First-principles data

DFT (PBEsol) run on hafnia (space group Pca21), at p = 2.5 GPa finished: volume = 10.8 Å³ per atom [observed: HfO2 (P21/c) at ambient pressure: volume 11.53 Å³/atom (diffraction)]
PET-MAD-S 1.6 (machine-learned potential) run on CuBiH4 (space group R-3m) finished: volume = 10.3 Å³ per atom